Computed values

With r2SCAN, we obtain for alpha-copper(I) tetrachloroaluminate (strained +1.5% in shear between [001] and [110]) a calculated smallest direct gap of 3.262 eV. When unstrained CuAlCl4 (P-42c) is measured, the optical gap is 4.3 eV (powder, diffuse reflectance edge).
Calculations on rhombohedral ScInN₂ [R-3m] with GW (G₀W₀@PBEsol) yield a calculated smallest direct gap of 3.354 eV.
Calculations on rhombohedral Mg₂CdZn₂O₅ [R3m] (+3% [0001] uniaxial strain) with HSE06 yield a calculated smallest direct gap of 1.981 eV.
Calculations on tetragonal PbSrHf₂O₆ [P4/mmm] (fixed BaSrHf₂O₆ cell) with mBJ yield a calculated smallest direct gap of 4.250 eV.
With PBE, we obtain for tetragonal SrZrO3 [I4/mcm] a calculated smallest direct gap of 3.724 eV.
With HSE06, we obtain for tetragonal Na₂CaH₂Cl₂ [P4/mmm] a calculated smallest direct gap of 3.846 eV.
With WC, we obtain for hexagonal gallium arsenide (GaAs) [P6₃mc] (fixed GaP cell) a calculated smallest direct gap of 0.888 eV. As measured, unstrained GaAs (cubic, F-43m) has a band gap of 1.42 eV (direct).
With HSE06@PBE, we obtain for monoclinic InGa₅N₆ [Cm] (+3% [001] uniaxial strain) a calculated smallest direct gap of 2.129 eV.
With r2SCAN, we obtain for trigonal Ga₇AlP₈ [P3m1] a calculated smallest direct gap of 1.797 eV.
Calculations on trigonal GaAlN₂ [P3m1] (biaxially strained by -2% in the (0001) plane) with PBE yield a calculated smallest direct gap of 2.729 eV.
With GW (G₀W₀@PBE), we obtain for 1T-tin diselenide [P-3m1] (+1% [11-20] uniaxial strain) a calculated smallest direct gap of 1.220 eV. In experiments on unstrained SnSe2 (CdI2 type, P-3m1), the smallest direct gap is 1.97 eV (single crystal, 77 K, allowed direct transitions, optical absorption edge).
Calculations on HfZr2S3Se3 [P3m1] with HSE06 yield a calculated smallest direct gap of 2.041 eV.
With HSE06@PBE, we obtain for GeSiO4 [Cmmm] a calculated smallest direct gap of 5.373 eV.
Calculations on monoclinic silver indium tungstate (AgInW₂O₈) [P2/c] with PBE0@PBE yield a calculated smallest direct gap of 4.750 eV. When AgInW2O8 (P2/c) is measured, the band gap is 3.12 eV (nanostructure, UV-vis diffuse reflectance).
Calculations on tetragonal CaSnO₂ [P4mm] with PBEsol yield a calculated smallest direct gap of 1.807 eV.
With PBE0@PBE, we obtain for rhombohedral LaYAl₂O₆ [R32] (biaxially strained by +2.4% in the (0001) plane) a calculated smallest direct gap of 7.398 eV.
Calculations on rock-salt sodium iodide (biaxially strained by -0.5% in the (111) plane) with PBE0 yield a calculated smallest direct gap of 5.450 eV. Measurements on unstrained NaI (Fm-3m) find a band gap of 5.86 eV.
With PBE0@PBE, we obtain for cubic Sr₂CaMoO₆ [Fm-3m] a calculated smallest direct gap of 4.611 eV. In the lab, Sr2CaMoO6 (P21/c) shows a band gap of 2.7 eV (powder, diffuse reflectance).
With HSE06@PBE, we obtain for cubic rubidium aluminate (RbAlO₂) [Fd-3m] (biaxially strained by +0.8% in the (111) plane) a calculated smallest direct gap of 4.979 eV.
With mBJ, we obtain for monoclinic Na₂AlInSi₄O₁₂ [C2] ((001) plane strained biaxially by +2.4%, remaining dimensions unchanged) a calculated smallest direct gap of 6.161 eV.
Calculations on a sheet of GeS with AM05 yield a calculated smallest direct gap of 1.436 eV.
With LDA, we obtain for rhombohedral Tl₂ClI [R-3m] a calculated smallest direct gap of 1.539 eV.
Calculations on tetragonal SnSi₂ [I-4m2] (biaxially strained by -2.25% in the (001) plane) with GW (G₀W₀@PBE) (remark: doubtful: the step to a band edge, which was taken from another method's bands, may not hold here) yield a calculated smallest direct gap of 0.791 eV.
Calculations on PbTi2SnO6 [P4mm] with r2SCAN yield a calculated smallest direct gap of 2.372 eV.